Calculated properties

r2SCAN meta-GGA gives SrRhF$_{6}$ (#2) a highest mode slope of 3.7 cm-1/GPa, a highest mode Gruneisen parameter of 0.32, a least Gruneisen parameter of modes from 50 cm-1 of 0.26 and a bulk modulus of 51 GPa.
r2SCAN meta-GGA gives NaBH$_{4}$ (#137) a highest mode slope of 21.0 cm-1/GPa, a highest mode Gruneisen parameter of 0.19, a least Gruneisen parameter of modes from 50 cm-1 of 0.15 and a bulk modulus of 22 GPa. In the lab, it shows a bulk modulus of 22.2 GPa (tetragonal).
r2SCAN meta-GGA predicts that Mn2CoSn (Imm2) has a highest mode slope of 4.1 cm-1/GPa, a highest mode Gruneisen parameter of 1.65, a least Gruneisen parameter of modes from 50 cm-1 of 1.4 and a bulk modulus of 101 GPa.
r2SCAN meta-GGA predicts that Zr$_{5}$Si$_{4}$ (#92) has a highest mode slope of 4.6 cm-1/GPa, a highest mode Gruneisen parameter of 1.61, a least Gruneisen parameter of modes from 50 cm-1 of 1.14 and a bulk modulus of 140 GPa.
r2SCAN meta-GGA gives tetragonal MoGe$_{2}$ a highest mode slope of 2.1 cm-1/GPa, a highest mode Gruneisen parameter of 1.39, a least Gruneisen parameter of modes from 50 cm-1 of 1.39 and a bulk modulus of 176 GPa.
r²SCAN+rVV10 predicts that SrGaAs (#62) has a highest mode slope of 8.2 cm-1/GPa, a highest mode Gruneisen parameter of 1.78, a least Gruneisen parameter of modes from 50 cm-1 of -3.6 and a bulk modulus of 47 GPa.
r2SCAN meta-GGA predicts that PtCu$_{7}$ (#225) has a highest mode slope of 3.5 cm-1/GPa, a highest mode Gruneisen parameter of 2.37, a least Gruneisen parameter of modes from 50 cm-1 of 1.3 and a bulk modulus of 177 GPa.
r2SCAN meta-GGA gives Ruddlesden–Popper Sr$_{4}$Ru$_{3}$O$_{10}$ (#64) (remark: In frozen waves, with the same functional and other k-points, the mode nearest to the one at 446 cm⁻¹ lies at 422, so that frequency is doubtful) a highest mode slope of 9.7 cm-1/GPa, a highest mode Gruneisen parameter of 2.35, a least Gruneisen parameter of modes from 50 cm-1 of 0.67 and a bulk modulus of 165 GPa.
r2SCAN meta-GGA gives Ti$_{2}$GeSi$_{3}$ (#59) a highest mode slope of 4.7 cm-1/GPa, a highest mode Gruneisen parameter of 1.43, a least Gruneisen parameter of modes from 50 cm-1 of 0.95 and a bulk modulus of 124 GPa.
r2SCAN meta-GGA predicts that ZrAl$_{8}$C$_{7}$ (#166) has a highest mode slope of 5.7 cm-1/GPa, a highest mode Gruneisen parameter of 1.16, a least Gruneisen parameter of modes from 50 cm-1 of 0.67 and a bulk modulus of 179 GPa.
r²SCAN+rVV10 predicts that HfS$_{2}$ (#166) has a highest mode slope of 6.7 cm-1/GPa, a highest mode Gruneisen parameter of 0.56, a least Gruneisen parameter of modes from 50 cm-1 of 0.08 and a bulk modulus of 28 GPa. Measurements on HfS2 (P-3m1) find a bulk modulus of 31.9 GPa.
r2SCAN meta-GGA predicts that RbGaCr$_{2}$O$_{8}$ (#12) has a highest mode slope of 2.8 cm-1/GPa, a highest mode Gruneisen parameter of 0.06, a least Gruneisen parameter of modes from 50 cm-1 of -0.01 and a bulk modulus of 24 GPa.
r2SCAN meta-GGA gives K$_{3}$MnCrO$_{8}$ (#160) a highest mode slope of 4.1 cm-1/GPa, a highest mode Gruneisen parameter of 0.13, a least Gruneisen parameter of modes from 50 cm-1 of 0.09 and a bulk modulus of 31 GPa.
r2SCAN meta-GGA gives Zr$_{3}$GaC$_{2}$ (#194) a highest mode slope of 4.0 cm-1/GPa, a highest mode Gruneisen parameter of 1.04, a least Gruneisen parameter of modes from 50 cm-1 of 0.98 and a bulk modulus of 154 GPa.
r2SCAN meta-GGA predicts that Ba$_{3}$Lu$_{2}$O$_{6}$ (#139) has a highest mode slope of 6.1 cm-1/GPa, a highest mode Gruneisen parameter of 1.01, a least Gruneisen parameter of modes from 50 cm-1 of -0.09 and a bulk modulus of 96 GPa.
r2SCAN meta-GGA predicts that B20 PtAl has a highest mode slope of 3.5 cm-1/GPa, a highest mode Gruneisen parameter of 2.08, a least Gruneisen parameter of modes from 50 cm-1 of 1.6 and a bulk modulus of 203 GPa.
r2SCAN meta-GGA gives ScIrO$_{4}$ (#14) a highest mode slope of 6.2 cm-1/GPa, a highest mode Gruneisen parameter of 1.68, a least Gruneisen parameter of modes from 50 cm-1 of -4.7 and a bulk modulus of 192 GPa.
r²SCAN+rVV10 gives CsAuO (#139) a highest mode slope of 5.7 cm-1/GPa, a highest mode Gruneisen parameter of 0.31, a least Gruneisen parameter of modes from 50 cm-1 of 0.0 and a bulk modulus of 30 GPa.
r2SCAN meta-GGA gives KBe$_{2}$B$_{3}$O$_{7}$ (#15) a highest mode slope of 6.0 cm-1/GPa, a highest mode Gruneisen parameter of 0.19, a least Gruneisen parameter of modes from 50 cm-1 of -0.31 and a bulk modulus of 47 GPa.
r2SCAN meta-GGA predicts that rock-salt MnN (Fm-3m) has a highest mode slope of 4.5 cm-1/GPa, a highest mode Gruneisen parameter of 2.10, a least Gruneisen parameter of modes from 50 cm-1 of 2.1 and a bulk modulus of 201 GPa. In the lab, MnN (I4/mmm) shows a bulk modulus of 173 GPa (powder, X-ray diffraction in a diamond anvil cell).
r2SCAN meta-GGA gives tetragonal BaO$_{2}$ a highest mode slope of 4.7 cm-1/GPa, a highest mode Gruneisen parameter of 0.40, a least Gruneisen parameter of modes from 50 cm-1 of 0.4 and a bulk modulus of 77 GPa. Experiment gives it a bulk modulus of 105 GPa.
r²SCAN+U gives Sr$_{2}$CrVO$_{6}$ (#225) a highest mode slope of 5.6 cm-1/GPa, a highest mode Gruneisen parameter of 1.32, a least Gruneisen parameter of modes from 50 cm-1 of 0.4 and a bulk modulus of 185 GPa.
r2SCAN meta-GGA predicts that SrN$_{2}$ (#139) has a highest mode slope of 4.0 cm-1/GPa, a highest mode Gruneisen parameter of 0.19, a least Gruneisen parameter of modes from 50 cm-1 of 0.19 and a bulk modulus of 72 GPa. When it is measured, the bulk modulus is 78 GPa (298 K, synchrotron powder XRD in a diamond-anvil cell).
r2SCAN meta-GGA gives Mg$_{2}$PtSi (#194) a highest mode slope of 4.9 cm-1/GPa, a highest mode Gruneisen parameter of 1.51, a least Gruneisen parameter of modes from 50 cm-1 of -0.1 and a bulk modulus of 104 GPa.